Calculated properties

orthorhombic LaYGaAl [Amm2, #38] by DFT-PBEsol -> resistivity at 300 K 87.6 μΩ cm
tetragonal V₂In [I4/mmm, #139], uniaxial [001] strain of +3% by DFT-r2SCAN -> resistivity at 300 K 17.3 μΩ cm
NbPt3 [P63/mmc] by DFT-PBEsol -> resistivity at 300 K 43.3 μΩ cm
tetragonal HfPd₅Zn [P4/mmm, #123] by DFT-PBEsol -> resistivity at 300 K 12.1 μΩ cm
tetragonal RuIr₂ [I4/mmm, #139] by DFT-PBEsol -> resistivity at 300 K 6.3 μΩ cm
hexagonal ReIr₃ [P6₃/mmc, #194] by DFT-PBEsol -> resistivity at 300 K 19.4 μΩ cm
cubic Mo₆GeSi [Pm3̄, #200] by DFT-PBEsol -> resistivity at 300 K 13.9 μΩ cm
cubic ZrNi₄Ag [F4̄3m, #216] by DFT-PBEsol -> resistivity at 300 K 13.2 μΩ cm
CaF2-type PtGa₂ by DFT-PBEsol -> resistivity at 300 K 11.3 μΩ cm [experimental value: resistivity 19.05 μΩ cm (single crystal, 293 K, four-probe)]
tetragonal Ti₂Pd₂Cu₂InAl [P4̄m2, #115] by DFT-PBEsol -> resistivity at 300 K 44.3 μΩ cm
YTi2Rh3 [P4/mmm] by DFT-PBEsol -> resistivity at 300 K 58.2 μΩ cm
tetragonal Ag₂AuIn [P4/mmm, #123] by DFT-PBEsol -> resistivity at 300 K 5.9 μΩ cm
trigonal Ta₂Nb₃CN₄ [P3m1, #156], using the Ta₂W₃CN₄ cell parameters by DFT-PBEsol -> resistivity at 300 K 19.0 μΩ cm
CuAl3 [P-3m1] by DFT-r2SCAN -> resistivity at 300 K 4.3 μΩ cm
tetragonal Ti₂Cu₂Si₂AsP [P4mm, #99] by DFT-PBEsol -> resistivity at 300 K 28.8 μΩ cm
tetragonal TaSiP [P4/nmm, #129] by DFT-PBEsol -> resistivity at 300 K 38.8 μΩ cm
LaYSnSe [R3m] by DFT-r2SCAN (remark: doubtful) -> resistivity at 300 K 51.6 μΩ cm
Zr2NbIr [Ama2], on the lattice of Ta2NbIr by DFT-PBEsol -> resistivity at 300 K 37.0 μΩ cm
BaSrCu2Si2 [P-3m1], on the lattice of BaCaCu2Si2 by DFT-r2SCAN -> resistivity at 300 K 25.9 μΩ cm
tetragonal Au₂Ag₂Al [I4/mmm, #139] by DFT-PBEsol -> resistivity at 300 K 6.1 μΩ cm
monoclinic W₅Nb₃ [Pm, #6] by DFT-PBEsol -> resistivity at 300 K 47.6 μΩ cm
tetragonal Ti₂WCu [P4/mmm, #123], using the Ti₂WAl cell parameters by DFT-r2SCAN -> resistivity at 300 K 37.9 μΩ cm
tetragonal MoIrPt [I4mm, #107] by DFT-PBEsol -> resistivity at 300 K 12.6 μΩ cm
Sc3WRu4 [P4/mmm] by DFT-PBEsol -> resistivity at 300 K 9.9 μΩ cm